Simulation summary

## Tl2HgGeTe4 (I-42m)
HSE results
computed direct gap Eg,dir: 0.944 eV

## SrTa2O6 (P-31m), (11-20) surface, 10.6 Å film
HSE results
computed direct gap Eg,dir: 5.897 eV
measured: bulk SrTa2O6 (orthorhombic, Pnma): band gap 4.4 eV

## Cs2HOCl, (010)-oriented film, around 9 Å in thickness, indices relative to the ordered structure's axes, outermost Cs exchanged for K
N12 results
computed direct gap Eg,dir: 3.354 eV

## HfZrN2O (I4mm), (100) surface, 4.0 Å film
DFT-LDA results
computed direct gap Eg,dir: 3.233 eV

## (110)-oriented alpha-PbO2-type SnO2 surface, slab thickness = 7.3 Å
HSE results
computed direct gap Eg,dir: 3.178 eV
measured: SnO2 (Pbcn): band gap 3.74 eV (film, optical transmission)

## YAgS2 (P3m1), (11-20) surface, 10.0 Å film
HISS results
computed direct gap Eg,dir: 3.662 eV

## Y2O2BrI (P4mm), atomically thin sheet, layer number N = 1
HSE06+D3 results
computed direct gap Eg,dir: 4.949 eV
directional harmonic mean hole mass ⟨1/mh*⟩⁻¹: 0.461 m_0

## RbKBi2O4 (C2)
HSE results
computed direct gap Eg,dir: 3.049 eV